| crystal | symmetry | method | shear modulus of a randomly oriented polycrystal [GPa] | E_iso [GPa] | aggregate Poisson's ratio | elastic tensor component C11 [GPa] | elastic tensor component C12 [GPa] | elastic tensor component C13 [GPa] | observed |
|---|---|---|---|---|---|---|---|---|---|
| B1 magnesium oxide | - | vdW-DF-cx | 125 | 295 | 0.178 | 287 | 85.6 | 85.6 | shear modulus 131 GPa, Young's modulus 310 GPa (ceramic, 298 K), Poisson's ratio 0.18 (295 K, Voigt-Reuss-Hill average of measured elastic constants), C11 297.8 GPa (periclase, single crystal, 298 K), C12 95.36 GPa |
| NiSO4·H2O | C2/c | revTPSS | 33.2 | 84.6 | 0.274 | 162 | 66.8 | 38.7 | - |